First-principles data

monoclinic CdSnO3(0 1 0) (P21/m), 11.4 Å thick; HSEsol; computed smallest direct gap 2.288 eV; vs experimental value: bulk CdSnO3 (Pnma): optical gap 3.0 eV (at an unstated temperature)
tetragonal MgGeN2(1 1 0) (I-42d), 8.3 Å thick; rev-vdW-DF2; computed smallest direct gap 1.811 eV; vs experimental value: MgGeN2 (Pna21): band gap 4.28 eV (film, optical transmittance)
CdZn3S3Te (Cm), (010) surface, 9.9 Å film; HSE06 hybrid DFT; computed smallest direct gap 2.671 eV
cubic Rb2LiAlH6(1 1 0) (Fm-3m), 11.3 Å thick; DFT-LDA; computed smallest direct gap 2.037 eV